crystal; space group; theory; V/N [Å^3/atom]; measured
hexagonal Cu3P; P6322, #182; DFT-HSE06; 14.4; Cu3P (P63cm): volume = 12.61 Å³/atom (diffraction)
orthorhombic YNi2GeAs; Fmm2, #42; DFT-r2SCAN; 15.8; -